Crystal & Space group & System & Method & Remark & Result & expt. \\
\hline
indium gallium antimonide In3Ga5Sb8 & Pmm2 & - & B3PW91 & - & calculated largest spacing between adjacent energy levels near the Fermi level 0.367 eV; calculated HOMO-LUMO energy gap ΔEHL 0.367 eV & - \\
trirutile MgBi2O6 & - & rhenium atom occupying a bismuth lattice site, 1 out of 8 & M06-SX & - & calculated largest spacing between adjacent energy levels near the Fermi level 0.355 eV; calculated HOMO-LUMO energy gap ΔEHL 0.000 eV & undoped MgBi2O6 (trirutile, P42/mnm): band gap = 1.61 eV \\
monoclinic Ba2MgSi2O7 & - & - & HISS & - & calculated largest spacing between adjacent energy levels near the Fermi level 7.197 eV; calculated HOMO-LUMO energy gap ΔEHL 7.197 eV & Ba2MgSi2O7 (phase not stated): band gap = 7.44 eV (approximate, host of Eu-doped phosphor, photoluminescence excitation) \\
lead tin sulfide Pb3SnS4 & Pmn2_1 & neutral lead monovacancy (site 1 of 2), 32-atom simulation cell & vdW-DF-cx & - & calculated largest spacing between adjacent energy levels near the Fermi level 0.347 eV; calculated HOMO-LUMO energy gap ΔEHL 0.347 eV & - \\
Hf3 S1 Se9 Zr2 & P3m1 & - & DD-r2SCANH & - & calculated largest spacing between adjacent energy levels near the Fermi level 1.127 eV; calculated HOMO-LUMO energy gap ΔEHL 1.127 eV & - \\
SnGe9Si2 & P-4m2 & In substituting for Sn, 1 in 4 & hybrid DFT (HSE06) & - & calculated largest spacing between adjacent energy levels near the Fermi level 0.372 eV; calculated HOMO-LUMO energy gap ΔEHL 0.000 eV & - \\
kesterite-type Cu2ZnSnSe4 & - & - & AM05 & - & calculated largest spacing between adjacent energy levels near the Fermi level 0.337 eV; calculated HOMO-LUMO energy gap ΔEHL 0.037 eV & band gap = 1.0 eV (direct) \\
delafossite YCuO2 & R-3m & Ga substituting for Cu, 1 in 13 & DFT-PBEsol & - & calculated largest spacing between adjacent energy levels near the Fermi level 1.190 eV; calculated HOMO-LUMO energy gap ΔEHL 1.190 eV & undoped YCuO2 (phase not stated): optical gap = 3.5 eV \\
strontium molybdenum nitride SrMoN3 & P1 & - & hybrid DFT (HSE06) & - & calculated largest spacing between adjacent energy levels near the Fermi level 1.432 eV; calculated HOMO-LUMO energy gap ΔEHL 1.432 eV & - \\
chalcopyrite CuBSe2 & I-42d & Hf substituting for Cu, 1 in 8 & DD-r2SCANH & doubtful: the moment doesn't fit the electron count, so bands are partly filled on this k-mesh & calculated largest spacing between adjacent energy levels near the Fermi level 1.120 eV; calculated HOMO-LUMO energy gap ΔEHL 0.000 eV; total spin moment per cell 1.25 μ_B; highest spin magnetic moment among all atomic sites 0.659 μ_B & - \\
HfGeO4 & P4/nbm & neutral O vacancy, 48-atom cell & B1WC & - & calculated largest spacing between adjacent energy levels near the Fermi level 4.059 eV; calculated HOMO-LUMO energy gap ΔEHL 4.059 eV & - \\
Sn2TiO4 & P42/mbc & Mg substituting for Sn, 1 in 8 & DFT (r2SCAN) & - & calculated largest spacing between adjacent energy levels near the Fermi level 1.240 eV; calculated HOMO-LUMO energy gap ΔEHL 1.240 eV & Sn2TiO4 (P42/mbc): optical gap = 1.5 eV (roughly, the onset of the photovoltage, at an unstated temperature, by surface photovoltage spectroscopy, on a powder) \\
yttrium scandium indium nitride Y3Sc3In2N8 & Pm & mercury atom occupying an indium lattice site (site 1 of 2), 1 out of 4 & r2SCAN+rVV10 & - & calculated largest spacing between adjacent energy levels near the Fermi level 0.748 eV; calculated HOMO-LUMO energy gap ΔEHL 0.000 eV & - \\
yttrium scandium indium nitride YSc2InN4 & Imma & mercury atom occupying an indium lattice site, 1 out of 4 & DFT-PBEsol & doubtful: the moment doesn't fit the electron count, so bands are partly filled on this k-mesh & calculated largest spacing between adjacent energy levels near the Fermi level 0.491 eV; calculated HOMO-LUMO energy gap ΔEHL 0.000 eV & - \\
barium hafnium oxide Ba6HfO8 & Fm-3m & calcium atom occupying a barium lattice site, 1 out of 12 & DD-RSH-CAM & - & calculated largest spacing between adjacent energy levels near the Fermi level 5.097 eV; calculated HOMO-LUMO energy gap ΔEHL 5.097 eV & - \\
AcOCl & P4/nmm & neutral Ac vacancy, 24-atom cell & DD-RSH-CAM & - & calculated largest spacing between adjacent energy levels near the Fermi level 2.491 eV; calculated HOMO-LUMO energy gap ΔEHL 1.305 eV; total spin moment per cell 3 μ_B; highest spin magnetic moment among all atomic sites 0.640 μ_B & - \\